First-principles data

r2SCAN run on Mg1 Ni2 Pt9 Zn4 (Pmmm) finished: net magnetic moment = 0.0 μB/atom
B3LYP run on cubic BaSnO3 (Pm-3m) finished: formation energy = -2.3 eV/atom
r2SCAN run on (10-1)-oriented Bi1 La1 Li1 Lu1 O6 surface (P2_1) finished: surface energy = 0.9 J/m2
r2SCAN run on Sc7ZrNiCuGe6 (P-1) finished: net magnetic moment = 0.0 μB/atom
r2SCAN run on (001)-oriented Ir5 Na2 Si5 Th2 surface (P4/nmm) finished: surface energy = 0.2 J/m2
HSE06+D3 run on Cl1 Mn1 O3 (Cmc2_1) finished: net magnetic moment = 0.0 μB/atom
r²SCAN+rVV10 run on (11-20)-oriented Al14 Sb17 surface (R3m) finished: surface energy = 0.7 J/m2
r²SCAN+rVV10 run on Ba1 S4 W1 (I4_1/acd) finished: volume = 31 Å³/atom
r2SCAN run on (210)-oriented Be1 Ge1 N4 Sn1 Zn1 surface (Pc) (remark: may be polar) finished: surface energy = 1.8 J/m2
r²SCAN+U run on O7 Sr3 Ti2 (Pmm2) finished: net magnetic moment = 0.0 μB/atom
HSE06 with spin-orbit coupling run on aluminum monotelluride (AlTe) (P6_3/mmc) finished: excess of the least direct gap over the band gap by HSE06 with spin-orbit coupling = 1.01 eV, narrowing of HSE06's band gap by spin-orbit coupling = 0.09 eV
r²SCAN+U run on scheelite-type yttrium orthovanadate finished: volume = 12 Å³/atom; vs observed: YVO4 (I41/amd): volume = 13.28 Å³/atom (diffraction)